Calculated properties

## ordered Hg0.5Mg0.5S (P63mc)
DFT (LDA) results
lowest optical phonon frequency at Γ (imaginary shown as negative): 23.33 cm-1

## ordered PbZr0.5Ti0.5O3 (P4mm)
DFT (PBEsol) results
lowest optical phonon frequency at Γ (imaginary shown as negative): 40.03 cm-1
average ε∞: 6.536
directionally averaged long-wavelength refractive index: 2.557
ne − no: -0.083
observed: PbZr0.5Ti0.5O3 (alloy, P4mm): refractive index = 2.54 (film, ellipsometry at 633 nm); PbZr0.5Ti0.5O3 (perovskite, P4mm): electronic permittivity = 5.64 (film, spectroscopic ellipsometry)

## ordered Li0.5Na0.5TaO3 (R3)
SevenNet-0+D3(BJ) (machine-learned potential) results
lowest optical phonon frequency at Γ (imaginary shown as negative): 118.9 cm-1

## ilmenite-type ZnSiO3 (R-3)
PET-MAD-S 1.6 (machine-learned potential) results
lowest optical phonon frequency at Γ (imaginary shown as negative): 149.7 cm-1

## K2PdC2 (P-3m1), +2.4% uniaxial strain along [0001]
vdW-DF-cx results
lowest optical phonon frequency at Γ (imaginary shown as negative): 55.77 cm-1

## B20 cobalt monosilicide, +1% uniaxial strain along [001]
DFT (PBE) results
lowest optical phonon frequency at Γ (imaginary shown as negative): 184.3 cm-1

## SnO2 (tin(IV) oxide) (I41/amd), on the lattice of TiO2
DFT (PBE) results
lowest optical phonon frequency at Γ (imaginary shown as negative): 93.92 cm-1

## TiRuCN (Cm)
PET-MAD-S 1.6 (machine-learned potential) results
lowest optical phonon frequency at Γ (imaginary shown as negative): 76.96 cm-1